Calculated properties

Cu2Si (Immm, No. 71)
functional: DFT-PBEsol
shear sound speed (polycrystalline): 2.642 km s⁻¹
θ_D from elastic constants: 387.6 K

Ru2CoPtNi2Al6 (I4mm, No. 107)
functional: SevenNet-0 (machine-learned potential)
shear sound speed (polycrystalline): 2.288 km s⁻¹
θ_D from elastic constants: 327.9 K

Ru3IrGa4 (Im-3m, No. 229)
functional: PET-OMAD-S (machine-learned potential)
shear sound speed (polycrystalline): 2.742 km s⁻¹
θ_D from elastic constants: 384.5 K

Cu4Co4Pt2MnNi (I4/mmm, No. 139)
functional: MACE-MPA-0 (machine-learned potential)
shear sound speed (polycrystalline): 2.720 km s⁻¹
θ_D from elastic constants: 388.3 K

Fe4Al3Ge (Im-3m, No. 229)
functional: MACE-MPA-0 (machine-learned potential)
shear sound speed (polycrystalline): 3.822 km s⁻¹
θ_D from elastic constants: 558.1 K

CdHg3Se2STe (Cm)
functional: Stillinger-Weber (force field)
shear sound speed (polycrystalline): 1.670 km s⁻¹
θ_D from elastic constants: 182.2 K

Y3AgAu2Cu3In3 (Imm2, No. 44)
functional: PET-MAD-S 1.6 (machine-learned potential)
shear sound speed (polycrystalline): 1.588 km s⁻¹
θ_D from elastic constants: 197.1 K

lead metatantalate (C2/m, No. 12)
functional: DFT-PBEsol
shear sound speed (polycrystalline): 2.389 km s⁻¹
θ_D from elastic constants: 323.7 K

CaCdBi2S4Br2 (C2/m, No. 12)
functional: MACE-MPA-0 (machine-learned potential)
shear sound speed (polycrystalline): 1.756 km s⁻¹
θ_D from elastic constants: 193.8 K

Ta2CrRh9 (P-3m1)
functional: DFT-PBEsol
shear sound speed (polycrystalline): 3.545 km s⁻¹
θ_D from elastic constants: 487.7 K

Ag2CdGeSeS3 (Cm)
functional: PET-MAD-S 1.6+D3(BJ) (machine-learned potential)
shear sound speed (polycrystalline): 1.622 km s⁻¹
θ_D from elastic constants: 190.9 K

Zr8LiPdAg2 (I4/mmm, No. 139)
functional: PET-OMat-S (machine-learned potential)
shear sound speed (polycrystalline): 2.244 km s⁻¹
θ_D from elastic constants: 271.7 K

Rh4As4SeS3 (Cm, No. 8)
functional: DFT-PBEsol
shear sound speed (polycrystalline): 3.367 km s⁻¹
θ_D from elastic constants: 435.7 K

Ba4Y3LuO10 (Cm, No. 8)
functional: MACE-MPA-0 (machine-learned potential)
shear sound speed (polycrystalline): 2.626 km s⁻¹
θ_D from elastic constants: 327.4 K

silver indium ditelluride (P-4m2, No. 115)
functional: DFT-r2SCAN
shear sound speed (polycrystalline): 1.556 km s⁻¹
θ_D from elastic constants: 160.7 K
lab value: AgInTe2 (chalcopyrite, I-42d): Debye temperature 156 K (calorimetric, 0 K value, low-temperature specific heat); AgInTe2 (diamond-like, I-42d): transverse speed of sound 1.516 km/s (ceramic, ultrasonic resonance interference)

BaSrTiSe4 (P21/m)
functional: DFT-PBEsol
shear sound speed (polycrystalline): 1.407 km s⁻¹
θ_D from elastic constants: 153.6 K

K2YCoO4 (Pm, No. 6)
functional: DFT-PBEsol
shear sound speed (polycrystalline): 2.420 km s⁻¹
θ_D from elastic constants: 331.1 K

K2CaZn2Te4 (C2/m)
functional: DFT-PBEsol
shear sound speed (polycrystalline): 1.657 km s⁻¹
θ_D from elastic constants: 173.7 K

KNa2Au3SbP (R3m, No. 160)
functional: DFT-PBEsol
shear sound speed (polycrystalline): 1.407 km s⁻¹
θ_D from elastic constants: 161.7 K

InGa6P7 (R3m, No. 160)
functional: DFT-PBEsol
shear sound speed (polycrystalline): 3.372 km s⁻¹
θ_D from elastic constants: 405.1 K

Ba2SrPbTe3S (Pm, No. 6)
functional: DFT-PBEsol
shear sound speed (polycrystalline): 1.815 km s⁻¹
θ_D from elastic constants: 181.9 K

SnSi5 (Imm2)
functional: DFT-PBEsol
shear sound speed (polycrystalline): 3.991 km s⁻¹
θ_D from elastic constants: 469.7 K

V4FeW3 (Im-3m, No. 229)
functional: PET-OMat-S (machine-learned potential)
shear sound speed (polycrystalline): 2.611 km s⁻¹
θ_D from elastic constants: 361.9 K

Sc4FeRu3In4 (Imm2)
functional: PET-OMat-S (machine-learned potential)
shear sound speed (polycrystalline): 2.555 km s⁻¹
θ_D from elastic constants: 322.1 K

Al5As4Sb (R3m, No. 160)
functional: DFT-PBEsol
shear sound speed (polycrystalline): 3.090 km s⁻¹
θ_D from elastic constants: 354.6 K

Hf3Al4B2 (R32, No. 155)
functional: DFT-PBEsol
shear sound speed (polycrystalline): 3.057 km s⁻¹
θ_D from elastic constants: 410.9 K

Cu2CdSiSe3Te (Cm, No. 8)
functional: DFT-PBEsol
shear sound speed (polycrystalline): 2.086 km s⁻¹
θ_D from elastic constants: 244.3 K

HgPb2I4 (C2/m)
functional: DFT-PBEsol
shear sound speed (polycrystalline): 0.758 km s⁻¹
θ_D from elastic constants: 69.49 K

InGaSSe2 (Cc, No. 9)
functional: SevenNet-0+D3(BJ) (machine-learned potential)
shear sound speed (polycrystalline): 1.716 km s⁻¹
θ_D from elastic constants: 194.9 K

Ti2Cr2CN (Imma, No. 74)
functional: MACE-MPA-0 (machine-learned potential)
shear sound speed (polycrystalline): 5.013 km s⁻¹
θ_D from elastic constants: 753.1 K

Nb4Se3S (P-6m2)
functional: DFT-PBEsol
shear sound speed (polycrystalline): 3.386 km s⁻¹
θ_D from elastic constants: 437.0 K

BiNbO4 (C2/c)
functional: DFT-PBEsol
shear sound speed (polycrystalline): 2.677 km s⁻¹
θ_D from elastic constants: 380.0 K